r²SCAN run on pyrochlore Hf2Y2O7 finished: formation energy per atom = -3.83 eV/atom
r2SCAN+rVV10 run on hexagonal TaS(21-31) surface (space group P-6m2) finished: surface energy = 1.04 J/m2
QSGW run on pyroxene-type GaBiO3 finished: calculated energy gap = 4.55 eV
r2SCAN+rVV10 run on cubic Ca2GeO4 (space group Fd-3m) finished: rigidity modulus = 72 GPa, E = 184 GPa
HSE06 run on orthorhombic InAgS2 finished: calculated energy gap = 1.61 eV; vs experiment: band gap = 2.01 eV (10 K, photoluminescence)
r²SCAN run on orthorhombic NiCaAs2 (space group Cmcm) finished: ρ = 5.52 g/cm³, E_compound − E_competing phases = 38 meV atom⁻¹, E_coh per atom = 3.88 eV/atom, electronic DOS g(EF) = 0.36 per eV per atom
r²SCAN run on hexagonal Ni2YSrP2 (space group P63/mmc) finished: rigidity modulus = 56 GPa, E = 142 GPa
derived from r2SCAN+rVV10, and from the RPA on the lowest face (on RPBE's orbitals, with r2SCAN+rVV10's relaxation) run on tetragonal ZrBa2Se2S2 (space group I4/mmm) finished: Griffith fracture toughness (RPA) = 0.253 MPa √m
r2SCAN+rVV10 run on monoclinic Mg6Se5S (space group C2/m), anion: Se finished: hydrolysis reaction energy ΔE for H2Se generation = -0.40 eV per H₂O
r²SCAN run on Ca2Cu3 (space group Cmcm) finished: magnetization M = 0.00 μB/atom
G0W0 with spin-orbit coupling run on rhombohedral Pb4SeS3 (space group R-3m) finished: calculated energy gap = 0.45 eV
PBEsol run on hexagonal TiB2(11-22) surface finished: surface energy = 3.71 J/m2
revTPSS run on hexagonal Hf4AlN3 (space group P63/mmc) finished: volume = 13.5 A^3/atom
r2SCANh run on Ag3PS4 (space group Pmn21) finished: calculated energy gap = 2.18 eV; vs experiment: band gap = 2.43 eV (powder, diffuse reflectance)
r²SCAN run on hexagonal InZnGd (space group P63/mmc) finished: rigidity modulus = 48 GPa, E = 117 GPa
r2SCAN+U run on monoclinic MnK3O3(001) surface (space group P21/c) finished: surface energy = 0.49 J/m2
r²SCAN run on tetragonal Bi2La2Ca (space group P4/mbm) finished: incompressibility = 48 GPa
r²SCAN run on Rh5Ge3 (space group Pbam), (010) surface finished: E_vac − EF = 4.58 eV
r²SCAN run on orthorhombic V2TiC(041) surface (space group Cmcm) finished: E_vac − EF = 3.79 eV
r2SCAN+rVV10 run on warwickite-type MgGaO4B finished: incompressibility = 168 GPa
r²SCAN run on orthorhombic Ga4Co3Li (space group Pmmm) finished: highest magnetic moment on any atom = 1.00 Bohr magnetons, magnetization = 0.00 T, abs((N_↑ − N_↓)/(N_↑ + N_↓)) at EF = 0.00 %, energy change from FM to the most stable non-FM ordering = -5 meV per magnetic atom
r2SCAN+rVV10 run on HgCd4Te5 (space group I-4) finished: ρ = 6.18 g/cm³, E_compound − E_competing phases = 3 meV atom⁻¹, E_coh per atom = 2.30 eV/atom
HSE06, as a correction to r2SCAN+rVV10 run on hexagonal BaGeSi3O9(11-20) surface (space group P-6c2), against: GaN finished: IP (HSE06) = 9.34 eV, depth of the HSE06 conduction band minimum below the vacuum level = 3.29 eV
r²SCAN run on MgIrO4 (space group P2/c), (120) surface finished: surface energy = 1.06 J/m2
r²SCAN run on hexagonal CrTiB4 (space group P6/mmm) finished: volume = 8.2 A^3/atom
HSE06 run on wurtzite-stannite MgCu2SiSe4 finished: formation energy per atom = -0.69 eV/atom
r2SCAN+rVV10 run on Ag5Cd3 (space group Cmmm) finished: rigidity modulus = 27 GPa, E = 75 GPa
r²SCAN run on Y6RhAg5 (space group Cmmm) finished: rigidity modulus = 28 GPa, E = 75 GPa
r2SCAN+rVV10 run on rhombohedral Sn3CaTe4 (space group R-3m) finished: incompressibility = 45 GPa
r2SCAN+rVV10 run on trigonal ScLiSeS (space group P3m1) finished: rigidity modulus = 16 GPa, E = 44 GPa
r²SCAN run on defect chalcopyrite CdAl2Se4 (space group I-4) finished: clamped-ion permittivity ε∞ computed with the r2SCAN functional = 5.52
r2SCAN+U run on tetragonal MnCs2F4 (space group I4/mmm) finished: magnetization M = 0.00 μB/atom